Simulation summary

According to r²SCAN, AlTiN2 (P4/mmm) has a calculated band-gap energy of 0.0 eV.
According to r2SCAN+D4, Zn2SeTe (P-4m2) (-3.6% biaxial strain in the (001) plane, other dimensions held) has a strain energy Es of 29.13 meV atom⁻¹ and an average in-plane normal stress (+ tensile, − compressive) of -5.585 GPa.
At the PET-OMAD-S (machine-learned potential) level, CaAs2O6 (P-31m) shows an average κL at 300 K of 13.27 W/(m·K), a lattice thermal conductivity perpendicular to the c axis at 300 K of 16.95 W/(m·K), a c-axis phonon thermal conductivity κph at T = 300 K of 5.930 W/(m·K) and an average κL at 300 K (isotopically pure) of 13.36 W/(m·K).
At the PET-OMAD-S (machine-learned potential) level, Cs2HF (P4/mmm) shows a cell volume per atom of 28 Å^3/atom.
According to r2SCAN+D4, BeZn3Te4 (P-43m) (remark: doubtful: it includes the strain energy of another functional's geometry) has an enthalpy of mixing ΔH_mix from the F-43m end members ZnTe and BeTe of 12.22 meV atom⁻¹.
At the PET-OMat-S (machine-learned potential) level, AlB2N3 (I-4m2) ((100) in-plane biaxial strain of +0.5%) shows a strain energy Es of 0.802 meV atom⁻¹ and an average in-plane normal stress (+ tensile, − compressive) of 3.571 GPa.
At the PBEsol level, Hf3VN4 (P4/mmm) (remark: without LO-TO splitting) shows a maximum zone-center phonon frequency (no LO-TO splitting) of 691 cm^-1.
According to PBE, InCuAg2 (I-4m2) (remark: doubtful) has an avg. Fermi velocity vF of 12.26 10⁵ m/s.
At the r²SCAN level, CsCl-type AlRu ((001) in-plane biaxial strain of -3%) shows a cell volume per atom of 13 Å^3/atom. In experiments on unstrained AlRu (Pm-3m), the volume is 13.39 Å³/atom (diffraction).
At the PBEsol level, TaNbP2 (P-6m2) (remark: without LO-TO splitting) shows a maximum zone-center phonon frequency (no LO-TO splitting) of 404 cm^-1.
According to PBE, L12 ScPt3 (Pm-3m) has a D(E) averaged from about 0.2 eV below to about 0.2 eV above EF of 0.671 states/eV per atom and an avg. Fermi velocity vF of 3.932 10⁵ m/s.
According to PBEsol, OsS2 (P42/mnm) (remark: without LO-TO splitting) has a maximum zone-center phonon frequency (no LO-TO splitting) of 520 cm^-1.
According to WC, AgTa3 (Pm-3m) has a cell volume per atom of 17 Å^3/atom.
At the r²SCAN level, AlGaN2 (P3m1) shows an effective mass of electrons of 0.25 m_e.
According to PBEsol on HSE06 bands + spin-orbit coupling, InBN2 (P-4m2) has a spherically averaged electron mobility μn (300 K) of 699.4 cm²/(V s), an electron mobility in the ab plane at 300 K of 705.9 cm²/(V s), an electron mobility along the c axis at 300 K of 686.4 cm²/(V s), an electron mobility (strain-plane average, 300 K) of 696.2 cm²/(V s), an electron mobility μ⊥ (perpendicular to the strained plane, T = 300 K) of 705.9 cm²/(V s) and a μp at 300 K (isotropic average) of 85.49 cm²/(V s).
According to PBEsol, zinc-blende CdS (F-43m) ((001) in-plane biaxial strain of +2.4%) (remark: doubtful) has a strain energy Es of 3.802 meV atom⁻¹.